| compound | space group | functional | result | experiment |
|---|---|---|---|---|
| K2FeNp3O12 | C2/m, #12 | HSE06 hybrid DFT | calculated least direct gap 2.73 eV | - |
| BaCdPF | P4/nmm | HSE06 hybrid DFT | calculated least direct gap 1.87 eV; calculated band gap with spin-orbit coupling 1.85 eV | - |
| CaHgGa2Br8 | R-3 | r2SCAN+rVV10 | calculated least direct gap 2.47 eV; calculated band gap with spin-orbit coupling 2.45 eV | - |
| PdGeTe3 | C2/m, #12 | HSE06 hybrid DFT | calculated least direct gap 0.68 eV; calculated band gap with spin-orbit coupling 0.53 eV; calculated least direct gap with spin-orbit coupling 0.73 eV | - |
| Sr7Zr(BO3)6 | R-3, #148 | HSE06 hybrid DFT | calculated least direct gap 5.89 eV; calculated band gap with spin-orbit coupling 5.86 eV | - |
| monticellite (CaMgSiO4) | - | HSE06 hybrid DFT | calculated least direct gap 6.53 eV; calculated band gap with spin-orbit coupling 6.53 eV | - |
| BaSi2 | P4332 | GW (G₀W₀@HSE06) | calculated least direct gap 0.44 eV; quasiparticle weight at valence top 0.76; quasiparticle weight at conduction bottom 0.76; calculated band gap with spin-orbit coupling 0.42 eV; calculated least direct gap with spin-orbit coupling 0.42 eV | BaSi2 (Pnma): smallest direct gap 1.39 eV (film, 500 nm, 295 K, direct absorption edge from photocurrent spectrum); BaSi2 (orthorhombic, BaSi2 type, Pnma): band gap 1.3 eV (300 K, indirect; one of two listed values) |
| K2AgNiCl6 | I4/m, #87 | HSE06 hybrid DFT | calculated least direct gap 1.04 eV | - |
| Na4Ca2SiAs4 | Cc | r2SCAN+rVV10 | calculated least direct gap 0.92 eV | - |
| BaAgSb | P63/mmc, #194 | HSE06 hybrid DFT | calculated least direct gap 1.09 eV; calculated band gap with spin-orbit coupling 0.32 eV; calculated least direct gap with spin-orbit coupling 0.91 eV | - |
| CaMnCl4 | P2/m | HSE06 hybrid DFT | calculated least direct gap 5.14 eV | - |
| YTa3Se6 | P6322 | r2SCAN meta-GGA | calculated least direct gap 0.92 eV; calculated band gap with spin-orbit coupling 0.44 eV | - |
| C2H2F3KO4S | P21/c, #14 | HSE06 hybrid DFT | calculated least direct gap 7.77 eV; calculated band gap with spin-orbit coupling 7.75 eV | - |
| Rb2Sn2O3 | R-3m | HSE06 hybrid DFT | calculated least direct gap 1.74 eV; calculated band gap with spin-orbit coupling 1.65 eV; calculated least direct gap with spin-orbit coupling 1.65 eV | - |
| Ca3AsBr2Cl | P4/mmm, #123 | r2SCAN+rVV10 | calculated least direct gap 1.97 eV | - |
| RbKSiSeS2 | C2/m, #12 | HSE06 hybrid DFT | calculated least direct gap 3.60 eV; calculated band gap with spin-orbit coupling 3.52 eV | - |
| Ce4NpS10 | I4/m, #87 | HSE06 hybrid DFT | calculated least direct gap 1.73 eV | - |
| La2Bi4O9 | C2, #5 | HSE06 hybrid DFT | calculated least direct gap 2.67 eV; calculated band gap with spin-orbit coupling 2.49 eV; calculated least direct gap with spin-orbit coupling 2.60 eV | - |
| AgGaCl5 | C2/c, #15 | HSE06 hybrid DFT | calculated least direct gap 1.50 eV | - |
| Ba2GaTaO6 | R-3m, #166 | HSE06 hybrid DFT | calculated least direct gap 5.33 eV; calculated band gap with spin-orbit coupling 5.30 eV; calculated least direct gap with spin-orbit coupling 5.30 eV | - |
| Ba2ZnZrS5 | Cmc21, #36 | HSE06 hybrid DFT | calculated least direct gap 1.88 eV; calculated band gap with spin-orbit coupling 1.80 eV | - |
| AlSiO3 | P-31m | GW (G₀W₀@r2SCAN) | calculated least direct gap 8.85 eV; quasiparticle weight at valence top 0.82; quasiparticle weight at conduction bottom 0.85 | - |
| RaSrN4 | C2, #5 | HSE06 hybrid DFT | calculated least direct gap 0.87 eV | - |
| Sr2LuFeO6 | Fm-3m, #225 | HSE06 hybrid DFT | calculated least direct gap 2.61 eV | - |